Computed values

DFT (r2SCAN) run on Re5Ga [Cmmm], biaxially strained by -1.5% in the (100) plane (remark: without LO-TO splitting) finished: highest Γ-point phonon frequency = 229 1/cm
HISS run on AlCo2Ga [Fm-3m] (remark: without LO-TO splitting) finished: highest Γ-point phonon frequency = 353 1/cm
DFT (r2SCAN) run on Ag5Sn [C2], biaxially strained by -3% in the (100) plane (remark: without LO-TO splitting) finished: highest Γ-point phonon frequency = 172 1/cm
DFT (r2SCAN) run on IrAg2CuAl4 [P3m1], under uniaxial strain of +1.6% in the [11-20] direction, other dimensions fixed (remark: without LO-TO splitting) finished: highest Γ-point phonon frequency = 368 1/cm
DFT (PBEsol) run on chalcopyrite AgInTe2 (remark: without LO-TO splitting) finished: highest Γ-point phonon frequency = 165 1/cm [experimental value: highest zone-centre phonon 168 cm⁻¹ (far-infrared reflectivity)]
DFT (r2SCAN) run on Nb2Os [P-3m1] (remark: without LO-TO splitting) finished: highest Γ-point phonon frequency = 251 1/cm
PET-OMat-S (machine-learned potential) run on NiAu2In [P4/mmm] (remark: without LO-TO splitting) finished: highest Γ-point phonon frequency = 163 1/cm
PBE0-1/3+SOC run on KIO3 [Pmn21] (remark: without LO-TO splitting) finished: highest Γ-point phonon frequency = 855 1/cm
MACE-MPA-0 (machine-learned potential) run on CaPdSb2O6 [R3] (remark: without LO-TO splitting) finished: highest Γ-point phonon frequency = 670 1/cm
DFT (PBEsol) run on Sc2Mg [Cmcm] (remark: without LO-TO splitting) finished: highest Γ-point phonon frequency = 265 1/cm
DFT (r2SCAN) run on SrAl2Se4 [Cccm] (remark: without LO-TO splitting) finished: highest Γ-point phonon frequency = 436 1/cm
HSEsol run on Pd2B [Pnnm], +2% uniaxial strain along [001], other dimensions held (remark: without LO-TO splitting) finished: highest Γ-point phonon frequency = 576 1/cm
rVV10 run on HfVSe3Te [P3m1] (remark: without LO-TO splitting) finished: highest Γ-point phonon frequency = 245 1/cm
hybrid DFT (HSE06) run on Lu2NiZn [Amm2] (remark: without LO-TO splitting) finished: highest Γ-point phonon frequency = 179 1/cm
SevenNet-0 (machine-learned potential) run on Ir5Ni [P4/mmm], +2% (110) biaxial strain, out-of-plane dimension fixed (remark: without LO-TO splitting) finished: highest Γ-point phonon frequency = 146 1/cm
DFT (r2SCAN) run on Ti2PdAl3 [R-3m] (remark: without LO-TO splitting) finished: highest Γ-point phonon frequency = 516 1/cm